With PBEsol, we obtain for ordered ScOCl0.5Br0.5 (P4mm) a ρ of 3.801 g/cm3, a mean nearest-neighbour distance of 2.360 Å, a lattice parameter a of 3.555 Å, a c lattice constant of 8.203 Å and an avg. NN distance at the Sc site (4 neighbors) of 2.063 Å.
In experiments on Zr3Cu4Si2 (P-62m), a = 6.372, c = 3.98 Å (diffraction). Calculations on Zr3Cu4Si2 (P-62m) with r²SCAN yield a ρ of 7.003 g/cm3, a mean nearest-neighbour distance of 2.500 Å, a lattice parameter a of 6.331 Å, a c lattice constant of 3.989 Å and an avg. NN distance at the Si site (9 neighbors) of 2.654 Å.
Calculations on TiZr5 (C2/m) with r²SCAN yield a ρ of 6.325 g/cm3, a mean nearest-neighbour distance of 3.002 Å, a lattice parameter a of 9.624 Å, a lattice constant b of 5.240 Å, a c lattice constant of 6.153 Å and a β (conventional cell) of 121.5 °.
Calculations on Zr3PdPtNiAl3 (P-6) with r²SCAN yield a ρ of 7.715 g/cm3, a mean nearest-neighbour distance of 2.637 Å, a lattice parameter a of 7.067 Å, a c lattice constant of 3.557 Å and an avg. NN distance at the Pd site (9 neighbors) of 2.780 Å.
With r²SCAN, we obtain for TiPdZn2 (Pmmn) a ρ of 8.188 g/cm3, a mean nearest-neighbour distance of 2.647 Å, a lattice parameter a of 4.389 Å, a lattice constant b of 5.910 Å, a c lattice constant of 4.458 Å and an avg. NN distance at the Zn site (12 neighbors) of 2.743 Å.
In experiments on NaSe (Li2O2 type, P63/mmc), the density is 3.35 g/cm³. With HSE06, we obtain for sodium diselenide (C2/m) a ρ of 3.436 g/cm3, a mean nearest-neighbour distance of 2.690 Å, a lattice parameter a of 6.154 Å, a lattice constant b of 5.912 Å, a c lattice constant of 5.977 Å and a β (conventional cell) of 115.0 °.
Calculations on Ge2SSe3 (P-3m1) with r2SCAN+rVV10 yield a ρ of 5.154 g/cm3, a mean nearest-neighbour distance of 2.502 Å, a lattice parameter a of 7.101 Å, a c lattice constant of 6.112 Å and an avg. NN distance at the Ge site (6 neighbors) of 2.519 Å.
With r²SCAN, we obtain for ordered In0.8Ga0.2As (Imm2) a ρ of 5.502 g/cm3, a mean nearest-neighbour distance of 2.569 Å, a lattice parameter a of 4.255 Å, a lattice constant b of 21.30 Å, a c lattice constant of 6.019 Å and an avg. NN distance at the As site (4 neighbors) of 2.608 Å.